Computed values

| Crystal | Symmetry | Case | Theory | Volume [Å³/atom] | experiment |
|---|---|---|---|---|---|
| β-Sn3N4 | - | +1% biaxial strain in the (11-20) plane | DFT (PBE) | 17.3 | - |
| BaSrHf2O6 | Fm-3m | - | DFT (PBEsol) | 14.1 | - |
| tetragonal SiS2 | - | -1.5% uniaxial strain along [100] | DFT (PBE) | 22.7 | unstrained SiS2 (I-42d): volume 21.34 Å³/atom (diffraction) |
| MgGeP2 | Pna21 | - | DFT (PBEsol) | 22.0 | - |
| PbFCl-type CaFI | - | - | DFT (PBEsol) | 23.7 | - |
| PtAuSnGe7 | P1 | - | DFT (PBEsol) | 18.8 | - |
| Mg4Zn3O7 | R-3m | - | SevenNet-l3i5 (machine-learned potential) | 9.9 | - |
| Ta5C2N3 | R-3m | at 8 GPa | DFT (PBEsol) | 10.5 | - |